Computed values

crystal & symmetry & case & theory & remark & result & measured \\
\hline
BaZrF6 & Fm-3m & - & PET-MAD-S 1.6 (machine-learned potential) & - & shear modulus (VRH average) 9.73 GPa; VRH-averaged elastic modulus E 27.11 GPa; C11 101.3 GPa; C12 12.79 GPa; C44 0.78 GPa; polycrystalline Poisson's ratio ν (Hill average) 0.393 & - \\
TaRu3Al2 & Cmmm & - & PET-OMat-S (machine-learned potential) & - & formation enthalpy -0.68 eV per atom & - \\
Ti2CN4 & P-3m1 & - & GLLB-SC & - & harmonic mean of the directional hole effective masses 3.265 m_e & - \\
AcBr2I & Cmcm & +3% strain along [010], no Poisson relaxation & PBEsol & - & strain-induced change in total energy 3.389 meV per atom; uniaxial stress (+ tensile, − compressive) 0.958 GPa & - \\
Fe6AlGaSi4 & I4/mmm & -1.5% uniaxial strain along [001] & PBEsol & - & lowest zone-centre optic mode frequency (negative when imaginary) 139.6 cm-1 & - \\
ordered PbSe0.75Te0.25 & R3m & - & PBEsol & without LO-TO splitting & highest phonon wavenumber at q = 0 (without LO–TO splitting) 161 cm-1 & - \\
GeSi2 & P2/m & - & GFN1-xTB (tight binding) & - & V/N 22.7 Å³/atom & - \\
La2Al2Se3S & Pm & - & vdW-DF-C09 & - & me* 0.37 m_e & - \\
CaSnO3 (calcium tin oxide) & R-3 & +2% isotropic strain within the (0001) plane & DD-RSH-CAM & - & computed Eg^dir 6.179 eV & - \\
RbScGeBr6 & P312 & - & r2SCAN & - & V/N 36.7 Å³/atom & - \\
VPbO2 & R-3m & uniaxial strain ε = -2% along [11-20] & r2SCAN & - & V/N 14.5 Å³/atom & - \\
TiNbMoAl5 & P4/mmm & - & PBEsol & - & formation enthalpy -0.27 eV per atom & - \\
SrZn2Cl5F & Cm & - & PBEsol & doubtful: the cell and its end members may not have kept one structure & mixing enthalpy with respect to C2/m SrZn2F6 and C2/m SrZn2Cl6 27.34 meV per atom & - \\
SrCrF6 & P312 & - & PBEsol+U & - & C33 73.80 GPa; C44 30.65 GPa; max. atomic spin moment ms 1.760 μ_B; polycrystalline Poisson's ratio ν (Hill average) 0.345; longitudinal sound velocity vl (polycrystalline) 3.961 km s⁻¹; vt (polycrystal) 1.928 km s⁻¹ & - \\
Zn2GeSiN4 & I-42m & -3% strain along [001], no Poisson relaxation & evGW0@r2SCAN & - & computed band gap Eg 3.82 eV & - \\
Al2SSe2 & Cc & +1% biaxial strain in the (010) plane & PBEsol & - & lowest zone-centre optic mode frequency (negative when imaginary) 65.71 cm-1; average electronic part of the relative permittivity 5.750; orientationally averaged refractive index in the long-wavelength limit 2.398 & - \\
CsNa2RhCl6 & R-3 & 6 GPa & PBEsol & without LO-TO splitting & highest phonon wavenumber at q = 0 (without LO–TO splitting) 355 cm-1 & - \\
Co2AgGa2 & P-3m1 & - & PBEsol & without LO-TO splitting & highest phonon wavenumber at q = 0 (without LO–TO splitting) 289 cm-1 & - \\
MgPdCuGa & F-43m & - & rVV10+SOC & - & V/N 15.1 Å³/atom & - \\
RuCuTi2 & Fm-3m & - & MS-B86bl & - & electronic DOS in a window of about ±0.2 eV centered on the Fermi energy 0.736 states/eV per atom; mean magnitude of the group velocity on the Fermi surface 3.134 10⁵ m/s & - \\
KAlO2 & P41212 & - & PBEsol & without LO-TO splitting & highest phonon wavenumber at q = 0 (without LO–TO splitting) 890 cm-1 & - \\
Cs3Ag2Cl2Br3 & I4/mmm & - & PBEsol & - & lowest zone-centre optic mode frequency (negative when imaginary) 14.19 cm-1; average electronic part of the relative permittivity 3.236; orientationally averaged refractive index in the long-wavelength limit 1.799; birefringence Δn (ne − no) -0.048 & - \\
Bi2Se3 (bismuth triselenide) & R-3c & - & HSE06 & - & computed Eg^dir 1.441 eV & Bi2Se3 (tetradymite, R-3m): band gap = 0.27 eV (298 K) \\
HfO2 & C2/m & - & r2SCAN & - & lowest zone-centre optic mode frequency (negative when imaginary) 123.6 cm-1; average electronic part of the relative permittivity 3.732; orientationally averaged refractive index in the long-wavelength limit 1.932 & HfO2 (phase not stated): electronic permittivity = 4 (from refractive index squared), refractive index = 1.95 (infrared) \\
LiFeF4 & I-4 & - & PBEsol+U & - & max. atomic spin moment ms 3.850 μ_B & - \\
LuAsO4 (lutetium orthoarsenate) & I4_1/amd & 6 GPa & PET-OMAD-S (machine-learned potential) & - & V/N 12.3 Å³/atom & LuAsO4 (I41/amd) at ambient pressure: volume = 12.53 Å³/atom (diffraction) \\
Ga7P5As2 & R3m & - & r2SCAN & - & cell length a 3.898 Å; c-axis length 66.85 Å; D_calc 4.490 g cm⁻³; average nearest-neighbour interatomic distance 2.374 Å & - \\
Sr2PdPtH8 & C2/m & - & optB88-vdW & - & V/N 12.4 Å³/atom & - \\
InGa5As3Sb3 & P3m1 & +1.6% isotropic strain within the (0001) plane & HSE06 & - & computed Eg^dir 0.189 eV; strain-induced change in total energy 5.654 meV per atom; average in-plane normal stress (+ tensile, − compressive) 2.082 GPa & - \\
CuAl & Pm-3m & +1.6% biaxial strain in the (001) plane & PBEsol & - & computed band gap Eg 0.00 eV & unstrained CuAl (body-centered orthorhombic): band gap = 0 eV (metallic, no gap) \\
CsKAgSb & Ama2 & - & HSE06 & - & V/N 39.5 Å³/atom & - \\
ordered SnS0.25Te0.75 & R-3m & - & PET-OMAD-S (machine-learned potential) & - & shear modulus (VRH average) 23.00 GPa; VRH-averaged elastic modulus E 59.38 GPa; C11 76.69 GPa; C12 25.07 GPa; C13 40.05 GPa; C33 61.61 GPa & - \\